First-principles data

[PBEsol] SnIn in C2/m, (010) surface, 8.4 Å film: N(E) within ~0.2 eV of E_F = 0.585 states/eV per atom
[PBEsol] Ag2Sc, slab model of the (100) surface, thickness of about 7 Å, with substitution of the outermost Ag by Hg: N(E) within ~0.2 eV of E_F = 0.769 states/eV per atom
[r2SCAN+rVV10] NiPdSi2 in Pmn2_1, (100) slab, 10.1 Å slab: N(E) within ~0.2 eV of E_F = 0.363 states/eV per atom
[PBE] B2 AgMg, (110) slab, 7.0 Å slab: N(E) within ~0.2 eV of E_F = 0.455 states/eV per atom
[PBEsol] Heusler Co2MnSi in Fm-3m: N(E) within ~0.2 eV of E_F = 0.302 states/eV per atom, mean Fermi speed = 5.134 10⁵ m/s, electron spin polarization in an energy window around E_F = 97.99 %, maximum atom-resolved spin moment = 2.830 Bohr magnetons; vs experiment: ordered moment = 3.57 μB (Heusler, for Mn)
[PBEsol] Cu6Pt in C2/m, (100) slab, 12.9 Å slab: N(E) within ~0.2 eV of E_F = 0.372 states/eV per atom
[PBEsol] Re2Hf in P6_3/mmc, (10-10) slab, 4.5 Å slab: N(E) within ~0.2 eV of E_F = 1.504 states/eV per atom
[LDA (VWN)] orthorhombic cupric telluride, free-standing 2D crystal, 4-layer: N(E) within ~0.2 eV of E_F = 0.386 states/eV per atom
[PBE] TiWV2 in Fm-3m, (110) slab, 6.5 Å slab: N(E) within ~0.2 eV of E_F = 1.577 states/eV per atom
[PBEsol] Ni (nickel) in Fm-3m: N(E) within ~0.2 eV of E_F = 1.648 states/eV per atom, mean Fermi speed = 2.857 10⁵ m/s, electron spin polarization in an energy window around E_F = -79.51 %, maximum atom-resolved spin moment = 0.628 Bohr magnetons; vs experiment: ordered moment = 0.6 μB (for Ni, reduced to saturation at 0 K)
[PBE+D3(BJ)] CuSe (cupric selenide) in Pmmn, free-standing 2D crystal, 2-layer: N(E) within ~0.2 eV of E_F = 0.424 states/eV per atom
[PBE] Ga6MnLa2, slab model of the (111) surface, roughly 10 angstroms thick, using the ordered phase's crystallographic axes: N(E) within ~0.2 eV of E_F = 0.601 states/eV per atom, electron spin polarization in an energy window around E_F = 8.83 %, maximum atom-resolved spin moment = 2.486 Bohr magnetons
[LDA] AgCuNiSn in F-43m, (110) surface, 8.9 Å film: N(E) within ~0.2 eV of E_F = 0.459 states/eV per atom
[PBEsol] RhSn in P213, (001) surface, 5.1 Å film: N(E) within ~0.2 eV of E_F = 0.544 states/eV per atom
[r2SCAN+rVV10] Sn2GeSi in Cm: N(E) within ~0.2 eV of E_F = 0.342 states/eV per atom, mean Fermi speed = 9.833 10⁵ m/s
[PBEsol] Sr2CuO3 (distrontium copper trioxide) in Immm: N(E) within ~0.2 eV of E_F = 0.122 states/eV per atom
[WC] ScMg3 in Pm-3m: N(E) within ~0.2 eV of E_F = 0.908 states/eV per atom, mean Fermi speed = 4.316 10⁵ m/s
[PBEsol] Bi2Ca in Cmcm, (001) slab, 11.3 Å slab: N(E) within ~0.2 eV of E_F = 0.623 states/eV per atom
[PBE] Ti3Cr3S in Cm, (010) surface, 3.8 Å film (remark: doubtful): N(E) within ~0.2 eV of E_F = 1.569 states/eV per atom
[PBE] GaInSb2 in P3m1 (remark: doubtful): N(E) within ~0.2 eV of E_F = 0.019 states/eV per atom
[optB88-vdW] HfWSe4 in Cm: N(E) within ~0.2 eV of E_F = 0.586 states/eV per atom
[PBE] AlCu, slab model of the (110) surface, thickness of about 10 Å, with substitution of the outermost Al by Au: N(E) within ~0.2 eV of E_F = 0.321 states/eV per atom
[WC] TiFeSb4 in I422, (100) surface, 10.0 Å film: N(E) within ~0.2 eV of E_F = 0.713 states/eV per atom, electron spin polarization in an energy window around E_F = -12.50 %, maximum atom-resolved spin moment = 2.618 Bohr magnetons
[PBE] NiCu in P-6m2, (11-20) surface, 7.4 Å film (remark: doubtful): N(E) within ~0.2 eV of E_F = 0.930 states/eV per atom, electron spin polarization in an energy window around E_F = -55.42 %
[PBEsol] Ru2B3 in P6_3/mmc: N(E) within ~0.2 eV of E_F = 0.201 states/eV per atom
[PBEsol] NiFe2 in P-3m1, (10-11) slab, 4.0 Å slab: N(E) within ~0.2 eV of E_F = 1.090 states/eV per atom, electron spin polarization in an energy window around E_F = -69.85 %, maximum atom-resolved spin moment = 2.722 Bohr magnetons
[LDA] ZrSe3 (zirconium triselenide) in P2_1/m, free-standing 2D crystal, 2-layer (remark: doubtful): N(E) within ~0.2 eV of E_F = 0.106 states/eV per atom
[PBEsol] RuO2 in P42/mnm, (100) surface, 4.5 Å film: N(E) within ~0.2 eV of E_F = 0.904 states/eV per atom
[r²SCAN] Sn2CuCo in P-3m1, (10-10) slab, 6.9 Å slab: N(E) within ~0.2 eV of E_F = 0.579 states/eV per atom
[PBEsol] MoTaN in P4/nmm, (100) slab, 7.7 Å slab: N(E) within ~0.2 eV of E_F = 0.683 states/eV per atom
[PBE+D3(BJ)] SnNbS4 in P2/m, free-standing 2D crystal, 2-layer: N(E) within ~0.2 eV of E_F = 0.435 states/eV per atom
[PBE] Ag2Au in P-3m1, (10-11) slab, 9.6 Å slab: N(E) within ~0.2 eV of E_F = 0.303 states/eV per atom